Simulation summary

crystal	space group	theory	volume [Å³ per atom]	lab value
FrHfCl<sub>14</sub>	P1	r2SCAN+rVV10	30.1	-
C<sub>22</sub>H<sub>22</sub>Cl<sub>2</sub>S<sub>2</sub>	P-1	r2SCAN+rVV10	9.5	volume 10.00 Å³/atom (100 K, diffraction)
W<sub>5</sub>Sb<sub>4</sub>	I4/m	DFT (r2SCAN)	19.9	-
Rh<sub>2</sub>SnSi	P2<sub>1</sub>/c	DFT (r2SCAN)	16.1	-
Ni<sub>3</sub>Co<sub>3</sub>S<sub>8</sub>	R-3m	DFT (r2SCAN)	15.2	-
Cs<sub>6</sub>TcP<sub>4</sub>	P6<sub>3</sub>mc	r2SCAN+rVV10	38.6	-
RbPCl4	C2/m, No. 12	r2SCAN+rVV10	31.7	-
CaCu<sub>3</sub>Cr<sub>2</sub>Sb<sub>2</sub>O<sub>12</sub>	Pn-3	r2SCAN+U	10.4	-
Cs<sub>3</sub>Pu<sub>4</sub>Cl<sub>12</sub>	Im-3	r2SCAN+U	37.0	-
ScSnTe<sub>3</sub>	P2<sub>1</sub>/m	r2SCAN+rVV10	31.7	-
Ba<sub>3</sub>Ag<sub>4</sub>Zn<sub>2</sub>	C2/m	DFT (r2SCAN)	29.3	-
RbNaMnCl<sub>4</sub>	P2<sub>1</sub>/m	r2SCAN+U+rVV10	27.8	-
Rb<sub>3</sub>AgMg<sub>2</sub>Cl<sub>8</sub>	P-3m1	r2SCAN+rVV10	29.2	-
Sc<sub>2</sub>AlSi<sub>2</sub>	C2/m	DFT (r2SCAN)	17.6	-
KBeSbSe<sub>3</sub>	P2<sub>1</sub>/m	r2SCAN+rVV10	27.9	-
Y<sub>8</sub>Ge<sub>3</sub>Se<sub>4</sub>S	R-3m	DFT (r2SCAN)	24.4	-
Tl3MnBr6	P-1	r2SCAN+U+rVV10	31.4	-
Zr<sub>2</sub>Sb	P-62m	DFT (r2SCAN)	22.8	-
Ba<sub>7</sub>IrAu<sub>3</sub>	Cm	DFT (r2SCAN)	40.1	-
Fe<sub>4</sub>Ni<sub>5</sub>	Immm	DFT (r2SCAN)	11.2	-
C<sub>8</sub>H<sub>5</sub>BrN<sub>2</sub>S	P-1	r2SCAN+rVV10	11.6	volume 12.42 Å³/atom (291 K, diffraction)
Ba<sub>3</sub>CaFe<sub>2</sub>O<sub>9</sub>	P6<sub>3</sub>/mmc	r2SCAN+U	13.8	-
C<sub>6</sub>H<sub>6</sub>N<sub>10</sub>O<sub>10</sub>	P2<sub>1</sub>/c	r2SCAN+rVV10	10.5	volume 11.43 Å³/atom (298 K, diffraction)
PdPb<sub>2</sub>	I4/mcm	DFT (r2SCAN)	23.6	volume 22.95 Å³/atom (diffraction)